Simulation summary

## orthorhombic RuSi₂ (No. 64)
Boltzmann equation in r²SCAN results
share of the lattice thermal conductivity that is tunnelling between modes at 300 K by the Boltzmann equation in r2SCAN: 2.38 %
ratio of the best direction's lattice thermal conductivity to the worst's at 300 K by the Boltzmann equation in r2SCAN: 1.14
lattice thermal conductivity in its worst direction at 300 K by the Boltzmann equation in r2SCAN: 18.79 W/(m K)
mean width of the phonons, as a share of their frequency, in r2SCAN at 300 K: 0.4 %
mean lattice thermal conductivity in r2SCAN at 300 K: 19.93 W/(m K)

## rhombohedral MoGa₆O₁₂ (No. 148)
Boltzmann equation in r²SCAN results
share of the lattice thermal conductivity that is tunnelling between modes at 300 K by the Boltzmann equation in r2SCAN: 37.55 %
ratio of the best direction's lattice thermal conductivity to the worst's at 300 K by the Boltzmann equation in r2SCAN: 1.01
lattice thermal conductivity in its worst direction at 300 K by the Boltzmann equation in r2SCAN: 2.96 W/(m K)
mean width of the phonons, as a share of their frequency, at 300 K by the Boltzmann equation in r2SCAN: 6.25 %
mean lattice thermal conductivity in r2SCAN at 300 K: 2.97 W/(m K)

## chalcopyrite CuGaTe2 (I-42d)
Boltzmann equation in r²SCAN results
share of the lattice thermal conductivity that is tunnelling between modes at 300 K by the Boltzmann equation in r2SCAN: 1.23 %
ratio of the best direction's lattice thermal conductivity to the worst's at 300 K by the Boltzmann equation in r2SCAN: 1.01
lattice thermal conductivity in its worst direction at 300 K by the Boltzmann equation in r2SCAN: 11.82 W/(m K)
mean width of the phonons, as a share of their frequency, at 300 K by the Boltzmann equation in r2SCAN: 1.00 %
mean lattice thermal conductivity in r2SCAN at 300 K: 11.85 W/(m K)
experimental value: thermal conductivity = 6.7 W/(m K) (300 K, less the electrons' part, lattice part)

## orthorhombic Sn₂Ca₃O₇ (No. 36)
Boltzmann equation in r²SCAN results
share of the lattice thermal conductivity that is tunnelling between modes at 300 K by the Boltzmann equation in r2SCAN: 13.45 %
ratio of the best direction's lattice thermal conductivity to the worst's at 300 K by the Boltzmann equation in r2SCAN: 1.29
lattice thermal conductivity in its worst direction at 300 K by the Boltzmann equation in r2SCAN: 4.11 W/(m K)
mean width of the phonons, as a share of their frequency, at 300 K by the Boltzmann equation in r2SCAN: 1.98 %
mean lattice thermal conductivity at 300 K by the Boltzmann equation in r2SCAN: 4.77 W/(m K)
mean lattice thermal conductivity in r2SCAN at 300 K in grains of 20 nm: 2.38 W/(m K)